compound & space group & system & functional & remark & result & lab value \\
\hline
zinc-blende GaSb & F-43m & -2.4% biaxial strain in the (001) plane, other dimensions held & PBEsol & without LO-TO splitting & top zone-centre optical mode 236 1/cm & unstrained GaSb (zinc blende, F-43m): highest zone-centre phonon = 225.6 cm⁻¹ (Raman scattering) \\
tetragonal Li₂MoTe₄ & I4̄2m & under 4 GPa & PBEsol+DMFT & - & highest long-lived on-site d-electron moment in the paramagnetic (PM) phase 0.000 μ_B; largest instantaneous d-shell magnetic moment 1.782 μ_B; effective mass enhancement 1.041 & - \\
monoclinic Zr₂S₃ & C2/m & [100] axis strained uniaxially by -2.25% & LDA & - & calculated energy band gap 0.00 eV & - \\
monoclinic C₈H₆Se₂ & P2₁/c & under 4 GPa & HSE06+D3 & - & volume 10.2 Å3/atom & - \\
trigonal Pt₂Cu₄Al₉ & P3̄m1 & - & EAM (force field) & doubtful: it relaxed to a cell whose proportions differ from the given one's by over 8%; without LO-TO splitting & top zone-centre optical mode 324 1/cm & - \\
triclinic C₆H₁₂CuN₂O₈ & P1̄ & - & LDA & - & max. atomic spin moment ms 0.538 μ_B & - \\
monoclinic CrPSe₄ & C2/m & - & HSE06 & - & calculated energy band gap 0.00 eV & - \\
NaLi2CrF6 & R-3 & - & r2SCAN & - & formation energy from the elements -3.15 eV/atom & - \\
hexagonal Hf₄NiGaN₂ & P6̄m2 & same cell size and shape as Hf₄ZnGaN₂ & PBEsol & - & DOS within ~0.2 eV of EF 0.585 states/eV per atom & - \\
NbRu4Al & F-43m & - & LDA & - & volume 14.7 Å3/atom & - \\
trigonal TiPt₂Se₃Te₃ & P3m1 & - & OFR2 & - & DOS within ~0.2 eV of EF 0.294 states/eV per atom & - \\
monoclinic CdN₆ & P2₁/c & - & rev-vdW-DF2 & - & formation energy from the elements 0.42 eV/atom & CdN6 (Pbca): formation enthalpy = 108 kcal/mol (298 K) \\
SnPb12Si & R3m & - & r2SCAN & - & formation energy from the elements 0.22 eV/atom & - \\
hexagonal La₃Ag₃Si₂Ge & P6̄2m & - & PBEsol & without LO-TO splitting & top zone-centre optical mode 251 1/cm & - \\
tetragonal CoPt₄ & I4/mmm & magnetic moments reversed on every other (110) plane & PBEsol & - & volume 14.1 Å3/atom & - \\
CaPb2Te3 & Immm & - & WC & - & hole effective mass (harmonic mean over directions) 0.166 m0 & - \\
CuNb2O6 & C2/m & - & LDA & not the ground state; doubtful: it includes the strain energy of another functional's geometry & formation energy from the elements -2.31 eV/atom & - \\
monoclinic ScAs₃Se₄Te₂ & Cm & - & PET-OMat-S+D3(BJ) (machine-learned potential) & - & lowest ω_opt(Γ) (< 0 if imaginary) 45.61 1/cm & - \\
tetragonal CdAs₂ & I4₁22 & -1% (110) biaxial strain & mBEEF & - & median ħω of optical transitions 3.394 eV; energy relative to the unstrained structure 1.984 meV/atom; mean in-plane stress (negative in compression) -1.027 GPa & - \\
chalcopyrite AgAlSe₂ & I4̄2d & [110] axis strained uniaxially by +1.6% & WC & - & energy relative to the unstrained structure 1.023 meV/atom; uniaxial stress (tension positive) 0.872 GPa & - \\
orthorhombic PbHg₃S₂Se₂ & Pmm2 & ordered Amm2 structure & M08-HX & - & calculated energy band gap 3.15 eV & - \\
tetragonal WPd₂Pt & I4/mmm & - & MACE-MPA-0 (machine-learned potential) & - & shear modulus (VRH average) 101.7 GPa; VRH Young's modulus 268.3 GPa; C11 333.6 GPa; C12 222.9 GPa; C13 188.8 GPa; C33 357.2 GPa & - \\
hcp Ru & - & [112̄0] axis strained uniaxially by -0.75% & r2SCAN & - & DOS within ~0.2 eV of EF 0.784 states/eV per atom; average Fermi velocity 6.705 10⁵ m/s; energy relative to the unstrained structure 1.422 meV/atom; uniaxial stress (tension positive) -4.123 GPa & - \\
NiGeO3 & R32 & - & rigid-ion Morse (force field) & - & bulk modulus B0 209 GPa & - \\
monoclinic B₄SbAsP₂ & Pm & shear strain of +3% between the [010] and [001] directions & AM05 & doubtful: the gap is so narrow that the bands may be inverted & conduction-band effective mass 0.31 m0 & - \\
cubic MgNbNi₂ & Fm3̄m & - & TPSS & doubtful: it includes the strain energy of another functional's geometry & formation energy from the elements -0.11 eV/atom & - \\
tetragonal HfVO₄ & P4̄2₁m & - & r2SCAN & - & net spin moment 0.17 μ_B/atom & - \\
tetragonal La₅Ag₄Al & P4/mmm & - & r2SCAN & - & volume 27.7 Å3/atom & - \\
rhombohedral In₂Al₃N₃P₂ & R3m & [0001] axis strained uniaxially by +1.5% & PET-OMAD-S (machine-learned potential) & - & energy relative to the unstrained structure 2.292 meV/atom; uniaxial stress (tension positive) 3.040 GPa & - \\
monoclinic Au₆Si₂O₇ & C2/m & - & MACE-MPA-0 (machine-learned potential) & without LO-TO splitting & top zone-centre optical mode 1039 1/cm & - \\
cubic La₂CdS₄ & Fd3̄m & - & SevenNet-0 (machine-learned potential) & - & lowest ω_opt(Γ) (< 0 if imaginary) 41.92 1/cm & - \\
tetragonal Gd₂BiO₂ & I4/mmm & +2% (001) biaxial strain & PBEsol & - & lattice parameter a 3.948 Å; lattice parameter c 13.30 Å; theoretical density 8.898 g/cm3; mean nearest-neighbour distance 2.521 Å; shortest O–neighbor distance in the first coordination shell 2.258 Å; maximum distance from O to its first-shell neighbors 2.258 Å & unstrained Gd2BiO2 (I4/mmm): a = 3.918 Å (powder) \\